r2SCAN run on Ge-IV, substitutional arsenic (AsGe), substituted fraction x = 1/32 finished: substitution energy = 0.27 eV
PBE run on Ta2AsP (Imm2), (100) surface, 10.1 Å film finished: average nearest-neighbour interatomic distance = 2.508 angstrom, slab thickness between the outermost nuclei = 8.888 angstrom, minimum distance between any two atoms = 2.371 angstrom
r2SCAN+rVV10 run on LuYB4C4 (P4/m, No. 83), neutral antisite yttrium on the lutetium sublattice (YLu), relative to the pure elements, supercell of 40 atoms (remark: doubtful: it includes the strain energy of another functional's geometry) finished: formation energy = -0.31 eV
PBE run on IrCo3Si4 (R3, No. 146), gallium replacing silicon (GaSi) (next to 6 Co, 1 Ir and 6 Si), substituted fraction x = 1/16 finished: unit cell dimension a = 6.420 angstrom, c = 7.925 angstrom, average bond length at the dopant site (13 nearest neighbors) = 2.656 angstrom, ΔV/V (per-atom volumes) = 0.807 %
LDA run on CdI2-type SnSe2 finished: calculated energy gap = 0.19 eV [experiment: band gap 1.03 eV (CdI2 type, single crystal, 77 K, indirect, forbidden transitions, phonon energy ignored, optical absorption edge)]
PET-OMat-S (machine-learned potential) run on AlZr2N (P63/mmc, No. 194), (10-10) facet, 8.4 Å thick finished: surface energy γ = 1.89 J/m^2
PBEsol run on AuNa3S2 (R-3c, No. 167), nickel replacing gold (NiAu), substituted fraction x = 1/4 finished: unit cell dimension a = 7.617 angstrom, c = 16.35 angstrom, average bond length at the dopant site (2 nearest neighbors) = 2.089 angstrom, ΔV/V (per-atom volumes) = -1.006 %
rVV10 run on HfPt2S6 (P-31m), sheet, 2 layers finished: EA = 4.85 eV
PBE+D3(BJ) run on WMo2S3Se3 (Cm), sheet, 1 layer finished: E_form = -0.71 eV/atom
PBEsol run on α-VSO5, neutral hydrogen interstitial defect (H_i), 28-atom host supercell finished: total spin magnetic moment of the cell = 5 μ_B
PBEsol run on Li2LuBiS4 (C2/m), (010) surface, 5.8 Å film finished: average nearest-neighbour interatomic distance = 2.551 angstrom, slab thickness between the outermost nuclei = 4.013 angstrom, minimum distance between any two atoms = 2.479 angstrom
PBE+D3(BJ) run on SnSiS2Se2 (Pm, No. 6) finished: unit cell dimension a = 5.916 angstrom, unit cell dimension b = 3.553 angstrom, c = 6.213 angstrom
LDA run on orthorhombic SnSe (Pnma, No. 62), two-dimensional crystal, 3L finished: calculated smallest direct gap = 0.845 eV [experiment: bulk SnSe (orthorhombic, Pnma): smallest direct gap 1.2 eV (300 K)]
PBE run on AlCl3, germanium replacing aluminum (GeAl) in a sheet, doped with 12.5% germanium finished: valence band maximum below the vacuum level = 6.29 eV
HSE06@PBE run on ZrO2 (P42/nmc), (100) surface, 5.4 Å film finished: calculated energy gap = 4.41 eV [experiment: bulk ZrO2 (tetragonal, P42/nmc): band gap 5.8 eV]
PBEsol run on SnHfS4 (Imma, No. 74) finished: compression modulus = 41 GPa
WC run on MgBaSi (P4/nmm, No. 129), (100) facet, 4.6 Å thick finished: valence band maximum below the vacuum level = 1.99 eV
r2SCAN run on Ge3Si3N8 (Pm, No. 6), gallium replacing silicon (GaSi) (site 2 of 3), substituted fraction x = 1/6 finished: largest local magnetic moment (spin contribution) = 0.196 μ_B
PBE run on GaAlN2 (Cm), neutral Ga vacancy (site 1 of 3), 36-atom cell finished: calculated maximum bandgap in the neighbourhood of the Fermi energy = 2.272 eV, calculated energy gap between occupied and unoccupied states = 0.200 eV
PBE0 run on Zn3Mg2S5 (R3m, No. 160), indium replacing magnesium (InMg) (site 2 of 2), substituted fraction x = 1/8 (remark: doubtful) finished: calculated maximum bandgap in the neighbourhood of the Fermi energy = 2.551 eV, total spin magnetic moment of the cell = 0.500 μ_B, largest local magnetic moment (spin contribution) = 0.100 μ_B
WC run on GaAgAsBr (Cc, No. 9), (010) facet, 12.5 Å thick finished: valence band maximum below the vacuum level = 4.75 eV
PBEsol run on NiCoFe2 (Pmmm, No. 47) finished: magnetization M = 1.87 μ_B/atom
HSE06@PBE run on α-Si3N4, neutral silicon interstitial (Si_i), 28-atom host supercell finished: calculated maximum bandgap in the neighbourhood of the Fermi energy = 2.171 eV, calculated energy gap between occupied and unoccupied states = 1.732 eV [experiment: undoped Si3N4 (P31c): optical gap 5.6 eV (powder, diffuse reflectance edge)]
PBEsol run on CaF2-type NiSi2 finished: volume per atom = 13.0 Å3/atom [experiment: volume 13.17 Å³/atom (diffraction)]